Calculated properties

formula & space group & functional & bulk modulus B [GPa] & measured \\
\hline
Mg$_2$Ge$_3$O$_8$ & P4$_3$32, No. 212 & r²SCAN & 149 & - \\
AlNbTiC & P6$_3$mc, No. 186 & r²SCAN & 168 & AlNbTiC (alloy, P63/mmc): bulk modulus 183 GPa (synchrotron XRD in diamond anvil cell) \\
Mn$_2$BaAs$_2$ & I4/mmm, No. 139 & r²SCAN & 50 & - \\
AlCuBr$_4$ & P$\bar{4}$2c, No. 112 & r²SCAN & 14 & - \\
SnIn$_2$ZnP$_4$ & I$\bar{4}$2m, No. 121 & r2SCAN+rVV10 & 73 & - \\
In$_5$La$_3$O$_{12}$ & Ia$\bar{3}$d, No. 230 & r²SCAN & 131 & - \\
FeSiB & Cmcm, No. 63 & r²SCAN & 165 & - \\
ZnSr$_4$ & Cmcm, No. 63 & r²SCAN & 14 & - \\
Rh$_3$Cr & Pm$\bar{3}$m, No. 221 & r²SCAN & 241 & - \\
Al$_2$Cu$_4$Pa & I4/mmm, No. 139 & r²SCAN & 141 & - \\
V3SiC & Cmcm & r²SCAN & 230 & - \\
Cu$_4$TlS$_3$ & P4/mmm, No. 123 & r²SCAN & 56 & - \\
Al$_2$GaP$_3$ & Cc, No. 9 & r²SCAN & 89 & - \\
CdSr$_2$P$_2$ & Cmc2$_1$, No. 36 & r2SCAN+rVV10 & 50 & - \\
Al$_2$Fe$_8$Si & C2/m, No. 12 & r²SCAN & 149 & - \\
Co3ZnN & Pm-3m & r²SCAN & 218 & - \\
CaMnF6 & R-3 & r2SCAN+U & 15 & - \\
La2Rh3Bi2 & Pmmn & r2SCAN+rVV10 & 72 & - \\
Ga$_2$AuTi & P4/mmm, No. 123 & r²SCAN & 131 & - \\
Li2Pt3Ge & R-3m & r²SCAN & 135 & - \\
HfSbTe & C2/m & r²SCAN & 82 & - \\
Mg$_2$Rb$_2$Te$_3$ & Pnma, No. 62 & r2SCAN+rVV10 & 19 & - \\
BiAgO$_3$ & R$\bar{3}$, No. 148 & r²SCAN & 91 & - \\
SnHgCu$_2$Te$_4$ & I$\bar{4}$2m, No. 121 & GGA-PBEsol & 51 & - \\
Ba$_3$Tl$_2$O$_6$ & I4/mmm, No. 139 & r²SCAN & 86 & - \\
NbLa$_2$LiO$_6$ & P2$_1$/c, No. 14 & r2SCAN+U & 103 & - \\
AlGaCu$_2$S$_4$ & I$\bar{4}$, No. 82 & r2SCAN+rVV10 & 91 & - \\
Ga$_3$LaCaOS$_6$ & P2$_1$, No. 4 & r2SCAN+rVV10 & 65 & - \\
Sn$_2$Cd$_{15}$Sr$_2$ & R$\bar{3}$m, No. 166 & r²SCAN & 51 & - \\
Cu4HoNi & P-6m2, #187 & GGA-PBEsol & 140 & - \\
PtTh$_6$C$_4$ & C2/m, No. 12 & r2SCAN+rVV10 & 103 & - \\
Ru$_2$TaMg & Fm$\bar{3}$m, No. 225 & r²SCAN & 213 & - \\